NaYTe<sub>2</sub> (Fd-3m, #227) by PBE → magnetization M 0.00 Bohr magnetons per atom
CeRh<sub>6</sub>Sb (Fm-3m, #225) by PBEsol → base-10 logarithm of the Kondo temperature in K 4.3, fraction of time with no 4f electrons on Ce within the Kondo model 47 %, 4f hybridization strength averaged over the 3 eV below the Fermi level 542 meV
Er<sub>2</sub>TiIr<sub>2</sub>Si<sub>3</sub> (Cmcm, #63) by r2SCAN → D<sub>calc</sub> 10.60 g/cm^3, total DOS at the Fermi energy 0.643 per eV per atom
Gd<sub>6</sub>MgCoCu (Immm, #71) by r2SCAN → highest magnetic moment on any atom 7.32 Bohr magnetons, saturation magnetisation μ_0M_s 2.20 T, magnitude of the spin polarisation of the Fermi-level density of states 8 %
half-Heusler LiCaAs (F-43m, #216), start: HSE06 by GW (G₀W₀@HSE06) → theoretical E<sub>gap</sub> 3.09 eV
Zr<sub>2</sub>Br<sub>3</sub>Cl (Cm, #8) by HSE06 → theoretical lowest direct bandgap 0.93 eV
Pb<sub>2</sub>S<sub>6</sub>O<sub>6</sub>(SO<sub>4</sub>) (C2, #5) by PBE → mean atomic volume 19.8 Å3/atom
Ni<sub>2</sub>CoF<sub>6</sub> (P4<sub>2</sub>/mnm, #136) by r2SCAN → E<sub>form</sub> -2.25 eV/atom
PbMn<sub>2</sub>O<sub>4</sub> (P2<sub>1</sub>/m, #11) by r²SCAN+U+rVV10 → D<sub>calc</sub> 7.60 g/cm^3, E<sub>hull</sub> (compound itself excluded from the hull) 88 meV atom⁻¹
Ru<sub>2</sub>TiSb (I4/mmm, #139) by r2SCAN → compression modulus 225 GPa
Cs2PdBr4 (P42/mnm) by r²SCAN+rVV10 → mean atomic volume 40.0 Å3/atom
Ca5Sb3 (P63/mcm) by r²SCAN+rVV10 → mean atomic volume 30.5 Å3/atom; vs measured: volume = 31.02 Å³/atom (diffraction)
Zr<sub>2</sub>Co (I4/mcm, #140) by PBE → theoretical E<sub>gap</sub> 0.00 eV; vs measured: band gap = 0 eV (a metal, no gap)
LiCrGeO<sub>4</sub> (Imma, #74) by r2SCAN → highest magnetic moment on any atom 2.38 Bohr magnetons, saturation magnetisation μ_0M_s 0.00 T, energy by which FM order is favored over the best competing order -44 meV per magnetic atom
LaPd<sub>2</sub>Ge<sub>2</sub> (I4/mmm, #139) by r2SCAN → D<sub>calc</sub> 8.42 g/cm^3, total DOS at the Fermi energy 0.51 per eV per atom
RbNi<sub>2</sub>P<sub>2</sub> (I4/mmm, #139) by r²SCAN+rVV10 → mean atomic volume 19.2 Å3/atom
DyPd₂Ga (No. 225) by PBE (remark: 4f moments left out) → magnetization M 0.00 Bohr magnetons per atom
LiMo2S4F (P3m1) by HSE06 → theoretical E<sub>gap</sub> 1.67 eV
LiYCo<sub>2</sub> (Pmma, #51) by r2SCAN → mean atomic volume 17.7 Å3/atom
PaOF<sub>3</sub> (Cmmm, #65) by r²SCAN+rVV10 → E<sub>form</sub> -3.94 eV/atom
ZrTi3Ni12 (P63/mmc) by r2SCAN → E<sub>form</sub> -0.45 eV/atom
La<sub>2</sub>Ir<sub>2</sub>Pt<sub>2</sub>P<sub>3</sub> (I-4m2, #119) by r2SCAN → mean atomic volume 18.3 Å3/atom
Be3Cd2Si5P10 (C2) by PBE → theoretical lowest direct bandgap 1.19 eV
alpha-BiB<sub>3</sub>O<sub>6</sub> by HSE06 with spin-orbit coupling → HSE06 direct–fundamental gap difference including SOC 0.14 eV, HSE06 band gap reduction due to spin-orbit coupling 0.48 eV
FeCoBe<sub>4</sub> (F-43m, #216) by r2SCAN → magnetization M 0.70 Bohr magnetons per atom
Cs<sub>2</sub>AgIrF<sub>6</sub> (Fm-3m, #225) by r2SCAN → mean atomic volume 17.6 Å3/atom
Nb<sub>2</sub>Pb<sub>15</sub>S<sub>3</sub> (P-6m2, #187) by r²SCAN+rVV10 → theoretical E<sub>gap</sub> 0.00 eV
NbNI (R-3m, #166) by r²SCAN+rVV10 → E<sub>form</sub> -0.90 eV/atom
Ba<sub>2</sub>LaSbO<sub>6</sub> (R-3, #148) by HSE06 → theoretical lowest direct bandgap 6.00 eV, D<sub>calc</sub> 6.54 g/cm^3, E<sub>hull</sub> (compound itself excluded from the hull) -58 meV atom⁻¹
MgFeBr<sub>4</sub> (R-3m, #166) by r²SCAN+rVV10 → magnetization M 0.00 Bohr magnetons per atom
AlSi4C4N (R3m) by DD-r²SCANH → smallest vertical gap relative to the band gap E<sub>g</sub>, both from DD-r2SCANH 1.42 eV
Ti<sub>3</sub>Sn (Pm-3n, #223), spin-paired calculation by r2SCAN → D<sub>calc</sub> 6.10 g/cm^3, atomization energy per atom 4.64 eV/atom, total DOS at the Fermi energy 1.68 per eV per atom; vs measured: Ti3Sn (P63/mmc): density = 6 g/cm³